{"formula": "orthorhombic Sr2Co3O5", "sg": "Immm", "xc": "LDA", "net magnetic moment μ [Bohr magnetons per atom]": 0.67}
{"formula": "orthorhombic iron monoboride", "sg": "Cmcm", "case": "(001) plane strained biaxially by -1.2%", "xc": "r2SCAN", "net magnetic moment μ [Bohr magnetons per atom]": 0.94, "experimental value": "unstrained FeB (Pnma): saturation moment per atom 0.549 μB (powder, magnetometry)"}